formula, symmetry, method, remark, result, lab value
IrSb2, P2_1/c, HSE06, -, calculated band-gap energy 0.8 eV, "band gap 0.98 eV (polycrystal, from high-temperature transport measurements)"
CaAg4Zn, Pmma, r2SCAN, -, unscreened plasma frequency 5.13 eV; square root of the mean-square Fermi velocity 7.50 ×10⁵ m/s; electrical resistivity times electron MFP 15.0 ×10⁻¹⁶ Ω m²; minimum plasma frequency 4.04 eV; maximum plasma frequency 5.77 eV; best-axis ρλ 12.8 ×10⁻¹⁶ Ω m², -
Gd3ZnAlS7, P6_3, r2SCAN, -, mean local plus induced spin moment per Gd atom 7 Bohr magnetons, -
ZrPdP, P-62m, r2SCAN, -, mean imaginary part of the interband dielectric function from 800 to 2500 nm 22, -
Zr2Ni6Ga, P-3m1, r2SCAN, -, unscreened free-electron (Drude) plasma energy 3.54 eV; lowest bare plasma energy over all polarisations 3.16 eV; first (lowest) plasmon energy 14.91 eV; −ε1/ε2 at 633 nm 0.17; solar absorptance at zero transmittance 38 %; visible light transmittance of a 10 nm film 19 %, -
LaPt2In, P6_3/mmc, r2SCAN, "metallic, and in good metals electrons carry most of the heat", Pugh ratio (K/G) 2.95; vl 3.56 km/s; shear sound velocity 1.72 km/s; vm 1.93 km/s; T_Debye 205 K; lower limit of lattice thermal conductivity 0.50 W/(m·K), -
Cs4FeO4, P21/c, HSE06, -, calculated minimum direct energy gap 2.34 eV, -
LaIn2Ga2, I4/mmm, r2SCAN, -, unscreened plasma frequency 5.27 eV; square root of the mean-square Fermi velocity 7.86 ×10⁵ m/s; electrical resistivity times electron MFP 14.9 ×10⁻¹⁶ Ω m²; minimum plasma frequency 4.83 eV; maximum plasma frequency 6.05 eV; best-axis ρλ 11.2 ×10⁻¹⁶ Ω m², -